Computed values

When Fe (space group Im-3m) (+1.6% biaxial strain in the (001) plane, other dimensions held) is calculated with DFT-r2SCAN, the density of states within about 0.2 eV of the Fermi energy is 0.737 states/eV per atom, the mean Fermi velocity ⟨v_F⟩ is 4.311 10⁵ m/s, the spin polarisation near the Fermi level is -49.56 % and the maximum local spin moment is 2.569 Bohr magnetons. As measured, unstrained Fe (Im-3m) has an ordered moment of 2.2 μB (for Fe, polarized neutron diffraction).

When a sheet of TaMoSe4 (-1.2% biaxial strain in its plane) is calculated with DFT-PBE, the density of states within about 0.2 eV of the Fermi energy is 0.607 states/eV per atom.

We ran DFT-PBE on La₂FeAlO₆ (space group P4/mmm) (under 4.5 GPa pressure) and found that its density of states within about 0.2 eV of the Fermi energy is 0.265 states/eV per atom and its spin polarisation near the Fermi level is -57.60 %.

We ran DFT (LDA) on CoPt (space group Pm3̄m) and found that its density of states within about 0.2 eV of the Fermi energy is 1.911 states/eV per atom, its mean Fermi velocity ⟨v_F⟩ is 2.330 10⁵ m/s, its spin polarisation near the Fermi level is -65.02 % and its maximum local spin moment is 1.708 Bohr magnetons. As measured, CoPt (P4/mmm) has an ordered moment of 1.7 μB (for Co, on a powder).

We ran LDA (VWN) on NaGa4 (space group I4/mmm) and found that its density of states within about 0.2 eV of the Fermi energy is 0.265 states/eV per atom.

When AgBSi (space group P63/mmc) (at 7.5 GPa) is calculated with DFT (LDA), the density of states within about 0.2 eV of the Fermi energy is 0.146 states/eV per atom.

When Ag₃Sb (space group Pmm2) is calculated with WC, the density of states within about 0.2 eV of the Fermi energy is 0.275 states/eV per atom and the mean Fermi velocity ⟨v_F⟩ is 9.289 10⁵ m/s.

We ran DFT-PBEsol on LaScNiO₄ (space group I4mm) and found that its density of states within about 0.2 eV of the Fermi energy is 0.259 states/eV per atom, its spin polarisation near the Fermi level is -61.49 % and its maximum local spin moment is 0.322 Bohr magnetons.

When CoPtCu (space group P3m1) (+1.5% biaxial strain in the (0001) plane) is calculated with DFT-PBE, the density of states within about 0.2 eV of the Fermi energy is 1.032 states/eV per atom, the mean Fermi velocity ⟨v_F⟩ is 3.355 10⁵ m/s, the spin polarisation near the Fermi level is -63.77 %, the maximum local spin moment is 1.810 Bohr magnetons, the strain energy per atom is 7.329 meV per atom and the mean biaxial stress (tension positive) is 5.605 GPa.

When CsBaSb₄ (space group Pm) (biaxially strained by -1% in the (100) plane) is calculated with revPBE+D3(BJ), the density of states within about 0.2 eV of the Fermi energy is 0.277 states/eV per atom, the strain energy per atom is 0.719 meV per atom and the mean biaxial stress (tension positive) is -0.340 GPa.

We ran DFT (LDA) on cubic perovskite SrNbO₃ (biaxially strained by +1% in the (001) plane) and found that its density of states within about 0.2 eV of the Fermi energy is 0.252 states/eV per atom.

We ran DFT-PBEsol on PbCrO₃ (space group Pm3̄m) (remark: not the ground state) and found that its density of states within about 0.2 eV of the Fermi energy is 0.602 states/eV per atom, its spin polarisation near the Fermi level is 99.88 % and its maximum local spin moment is 1.839 Bohr magnetons. When it is measured, the ordered moment is 1.9 μB (for Cr, neutron diffraction).

When L12 Ni₃Ge (space group Pm3̄m) (keeping the Ni₃Si lattice) is calculated with DFT-PBE (remark: doubtful), the density of states within about 0.2 eV of the Fermi energy is 0.469 states/eV per atom.

We ran DFT-PBE on ZrMoSiN (space group R3m) and found that its density of states within about 0.2 eV of the Fermi energy is 0.714 states/eV per atom and its mean Fermi velocity ⟨v_F⟩ is 3.170 10⁵ m/s.

When Nb2Cr2CN (space group P4mm) is calculated with DFT-r2SCAN, the density of states within about 0.2 eV of the Fermi energy is 0.405 states/eV per atom.

We ran RPBE on L12 Pt3Fe (space group Pm-3m) (remark: not the ground state) and found that its density of states within about 0.2 eV of the Fermi energy is 0.942 states/eV per atom, its mean Fermi velocity ⟨v_F⟩ is 3.549 10⁵ m/s, its spin polarisation near the Fermi level is -29.29 % and its maximum local spin moment is 3.488 Bohr magnetons. In the lab, Pt3Fe (Pm-3m) shows an ordered moment of 3.3 μB (Cu3Au type, for Fe, atomically ordered, neutron diffraction).

We ran WC on CoAg (space group Pm-3m) and found that its density of states within about 0.2 eV of the Fermi energy is 1.105 states/eV per atom, its mean Fermi velocity ⟨v_F⟩ is 3.041 10⁵ m/s, its spin polarisation near the Fermi level is -72.99 % and its maximum local spin moment is 1.653 Bohr magnetons.

We ran PBE+D3(BJ) on VSn₂S₆ (space group P3̄m1) ((0001) plane strained biaxially by +2%, remaining dimensions unchanged) and found that its density of states within about 0.2 eV of the Fermi energy is 0.376 states/eV per atom, its spin polarisation near the Fermi level is 86.52 %, its maximum local spin moment is 1.172 Bohr magnetons, its strain energy per atom is 7.962 meV per atom and its mean biaxial stress (tension positive) is 2.817 GPa.

We ran optB88-vdW on TaWRu₃Co₃ (space group P4mm) (biaxially strained by -0.75% in the (001) plane) and found that its density of states within about 0.2 eV of the Fermi energy is 0.851 states/eV per atom, its strain energy per atom is 1.557 meV per atom and its mean biaxial stress (tension positive) is -3.050 GPa.

When HfSnSe₃Te (space group Cm) (biaxially strained by +3% in the (100) plane) is calculated with DFT (LDA), the density of states within about 0.2 eV of the Fermi energy is 0.443 states/eV per atom.

When MnFePd (space group P3m1) is calculated with RPBE, the density of states within about 0.2 eV of the Fermi energy is 1.212 states/eV per atom and the mean Fermi velocity ⟨v_F⟩ is 3.253 10⁵ m/s.

We ran vdW-DF-cx on BiRuO₃ (space group R3c) (biaxially strained by -3.6% in the (0001) plane) and found that its density of states within about 0.2 eV of the Fermi energy is 0.777 states/eV per atom.

When Ni₃Cd₂Ga (space group P4/mmm) is calculated with DFT-PBEsol, the density of states within about 0.2 eV of the Fermi energy is 0.502 states/eV per atom.

When RuCoPtIr (space group P4mm) (keeping the RuCoPtNi lattice) is calculated with WC, the density of states within about 0.2 eV of the Fermi energy is 1.063 states/eV per atom, the mean Fermi velocity ⟨v_F⟩ is 3.938 10⁵ m/s, the spin polarisation near the Fermi level is -20.89 % and the maximum local spin moment is 1.221 Bohr magnetons.

When La₂Au₂MgSn (space group P3m1) (keeping the Y₂Au₂MgSn lattice) is calculated with DFT-PBEsol, the density of states within about 0.2 eV of the Fermi energy is 0.939 states/eV per atom.

When Pd₃AuSn₂ (space group P3̄m1) (ε_[11̄00] = -2%, uniaxial) is calculated with DFT-PBEsol, the density of states within about 0.2 eV of the Fermi energy is 0.342 states/eV per atom, the strain energy per atom is 1.857 meV per atom and the uniaxial stress σ (positive in tension) is -1.875 GPa.

We ran SCAN on MgSnGe₂Sb₄ (space group Cm) (ε_[010] = +1.5%, uniaxial) and found that its density of states within about 0.2 eV of the Fermi energy is 0.369 states/eV per atom.

We ran LAK on L12 ScIn₃ and found that its density of states within about 0.2 eV of the Fermi energy is 0.434 states/eV per atom.

We ran DFT-PBEsol on Sr₂RuO₂S₂ (space group I4/mmm) and found that its density of states within about 0.2 eV of the Fermi energy is 0.525 states/eV per atom and its spin polarisation near the Fermi level is -28.38 %.

We ran TPSS on NiTi₂ (space group Fm3̄m) and found that its density of states within about 0.2 eV of the Fermi energy is 1.808 states/eV per atom.

We ran DFT (LDA) on CoAg₂Cu (space group R3m) (ε_[0001] = -3%, uniaxial) and found that its density of states within about 0.2 eV of the Fermi energy is 0.791 states/eV per atom, its mean Fermi velocity ⟨v_F⟩ is 3.785 10⁵ m/s, its spin polarisation near the Fermi level is -62.23 %, its maximum local spin moment is 1.522 Bohr magnetons, its strain energy per atom is 8.444 meV per atom and its uniaxial stress σ (positive in tension) is -6.757 GPa.

We ran DFT-PBEsol on umangite (Cu₃Se₂) (biaxially strained by +2.25% in the (001) plane) and found that its density of states within about 0.2 eV of the Fermi energy is 0.831 states/eV per atom, its strain energy per atom is 3.750 meV per atom and its mean biaxial stress (tension positive) is 1.681 GPa.